Simulation summary

The (100) surface of RuGeS (Pmn21) (5.9 Å film) was studied in PET-OMat-S (machine-learned potential), where its specific surface energy equals 1.23 J/m^2.

Within DFT-PBEsol, a (10-10)-oriented surface of MoTaN2 (P-3m1) (7.5 Å thin film) is found to have a mean NN distance of 2.122 Å, a slab thickness between the outermost nuclei of 6.226 Å and a shortest interatomic distance of 2.089 Å.

Within DFT-PBE, a (10-10)-oriented surface of Ga2Ca (P6_3/mmc) (11.7 Å thin film) (remark: doubtful: the cells may differ in a second way, such as a distortion that only some of them made, so their differences needn't come from the stated change) is found to have a specific surface energy of 1.06 J/m^2.

Within DFT-PBEsol, a (11-20)-oriented surface of InZnScO4 (R3m) (6.8 Å thin film) is found to have a computed minimum direct energy gap of 1.860 eV.

ScYSi2O7 (C2) was studied in DFT-r2SCAN, where its lattice parameter along the a axis equals 6.716 Å, its unit cell dimension b equals 8.681 Å and its lattice parameter c equals 4.683 Å.

LuYLa2O6 (Cm) was studied in DFT-PBE (remark: doubtful), where its hole effective mass (harmonic mean over directions) equals 1.253 mₑ.

Within DFT (LDA), a (100)-oriented surface of Al5GaAs6 (C2/m) (13.4 Å thin film) (remark: doubtful) is found to have a N(E) within ~0.2 eV of EF of 0.264 states/eV per atom.

Within PBEsol+D3, an ultrathin sheet of ZnPS3 (C2/m) (2L) is found to have an electron affinity (EA) of 3.88 eV.

An ultrathin sheet of HgPbTe2 (R3m) (layer count 1) was studied in optB86b-vdW (remark: doubtful), where its ionisation energy equals 5.33 eV.

Within DFT-HSE06, ZrSiC2 (P6_3mc) is found to have a computed largest gap near EF of 1.249 eV and a computed HOMO-LUMO gap of 1.249 eV.

Within DFT-PBE, Ca at the La position (next to 8 La, 2 Pb and 2 Sn) in SnPbLa6 (P4/mmm) (8.33% Ca doping) is found to have a N(E) within ~0.4 eV of EF of 1.223 states/eV per atom.

Within DFT (LDA), CsCdI2Br (P4/mmm) is found to have a volume of 37.2 Å³ per atom.

A (010)-oriented surface of Sn2CuAg3 (Immm) (6.3 Å thin film) was studied in DFT-r2SCAN, where its work function Φ equals 4.28 eV.

A neutral S vacancy in TaMoS2Se2 (P-6m2) (24-atom cell, from the pure elements) was studied in r2SCAN+D3(BJ)-ATM, where its defect formation enthalpy ΔHf equals 2.99 eV.

An ultrathin sheet of SnSb2Te4 (R-3m) (layer count 1) was studied in r2SCAN+rVV10, where its mean NN distance equals 3.056 Å, its thickness between the outermost atoms equals 11.10 Å and its lattice parameter along the a axis equals 4.320 Å.

In experiments on YSn3 (Pm-3m), the formation enthalpy is -209.2 kJ/mol (calorimetry). AuCu3-type YSn3 (Pm-3m) was studied in DFT (LDA), where its ΔEf equals -0.47 eV per atom.